According to r²SCAN+rVV10, NaIrTe$_2$ [R$\bar{3}$m, no. 166] has an enthalpy of formation of -0.54 eV per atom. At the r²SCAN+rVV10 level, Na2PtTe [Cmcm] shows an enthalpy of formation of -0.67 eV per atom. At the r²SCAN+D4 level, PtUO$_4$ [C2/m, no. 12] shows an enthalpy of formation of -2.27 eV per atom. According to r2SCAN, PdO$_2$ [Pnnm, no. 58] has an enthalpy of formation of -0.45 eV per atom. At the r2SCAN level, Li2Pd2Al [R-3m] shows an enthalpy of formation of -0.61 eV per atom. According to r2SCAN, SrSnS$_2$ [Fd$\bar{3}$m, no. 227] has an enthalpy of formation of -1.38 eV per atom. At the r²SCAN+rVV10 level, RbHfS2 [P63/mmc] shows an enthalpy of formation of -1.68 eV per atom. At the r2SCAN level, La2Mg3Al [P63/mmc] shows an enthalpy of formation of -0.22 eV per atom. Measurements on LaCrO3 (Pnma) find a formation enthalpy of -1536 kJ/mol (298.15 K, from solid-state cell emf measured at 875-1175 K). According to r²SCAN+U, LaCrO3 [No. 62] has an enthalpy of formation of -3.20 eV per atom. At the r2SCAN level, Pt2AgIn [I4/mmm] shows an enthalpy of formation of -0.37 eV per atom. According to r²SCAN+rVV10, ordered AsTe$_{0.75}$S$_{0.25}$ [C2/c, no. 15] has an enthalpy of formation of 0.03 eV per atom. At the r2SCAN level, Nb$_3$CS$_2$ [R$\bar{3}$m, no. 166] shows an enthalpy of formation of -0.98 eV per atom. At the HSE06 level, Na$_2$TiO$_2$S [C2/c, no. 15] shows an enthalpy of formation of -2.19 eV per atom. At the r2SCAN level, Li$_2$Ag$_5$In [I4/mmm, no. 139] shows an enthalpy of formation of -0.16 eV per atom. According to r²SCAN+rVV10, Y3Sn2Ge3 [Cmcm] has an enthalpy of formation of -0.79 eV per atom. According to r²SCAN+rVV10, KSnF$_3$ [Pmmn, no. 59] has an enthalpy of formation of -2.74 eV per atom. According to PBEsol, LiPdBe [P4/nmm, no. 129] has an enthalpy of formation of -0.27 eV per atom. According to r2SCAN, ThPaPt$_2$ [P2$_1$/c, no. 14] has an enthalpy of formation of -1.10 eV per atom. According to HSE06, Li4SrTeS2 [No. 166] has an enthalpy of formation of -1.53 eV per atom. At the r²SCAN+rVV10 level, ZrMo$_3$ [Pm$\bar{3}$n, no. 223] shows an enthalpy of formation of 0.26 eV per atom. According to r2SCAN, SrHf(BO3)2 [R-3] has an enthalpy of formation of -3.20 eV per atom. At the r2SCAN level, KZn4P3 [No. 166] shows an enthalpy of formation of -0.41 eV per atom. At the r2SCAN level, CsCl-type YbAg shows an enthalpy of formation of -0.34 eV per atom. As measured, ZnTe (zincblende, F-43m) has a formation enthalpy of -119.2 kJ/mol (298 K). According to r²SCAN+rVV10, ZnTe [P6$_4$22, no. 181] has an enthalpy of formation of -0.39 eV per atom. Experimentally, Na2S (Fm-3m) has a formation enthalpy of -365 kJ/mol, or -1.26 eV/atom (298 K, thermochemical tables). At the r2SCAN level, Na2S [P-62m] shows an enthalpy of formation of -1.23 eV per atom. At the r²SCAN+rVV10 level, TaO$_2$(ClO$_2$) [C2, no. 5] shows an enthalpy of formation of -1.61 eV per atom. At the PBEsol level, ScRu$_3$C [Pm$\bar{3}$m, no. 221] shows an enthalpy of formation of -0.29 eV per atom. As measured, AgBiSe2 (P-3m1) has a formation enthalpy of -94.1 kJ/mol, or -0.244 eV/atom (298 K, EMF). At the r²SCAN+rVV10 level, rhombohedral AgBiSe$_2$ [R$\bar{3}$m, no. 166] shows an enthalpy of formation of -0.33 eV per atom. According to PBE, ReAlSi [P4/mmm] has an enthalpy of formation of -0.40 eV per atom. At the r2SCAN level, TaSb$_2$ [C2/m, no. 12] shows an enthalpy of formation of -0.18 eV per atom. According to r2SCAN, LiBa$_4$Ta$_3$O$_{12}$ [R3m, no. 160] has an enthalpy of formation of -3.21 eV per atom. According to r2SCAN, Y$_2$AsTe [R$\bar{3}$m, no. 166] has an enthalpy of formation of -1.76 eV per atom.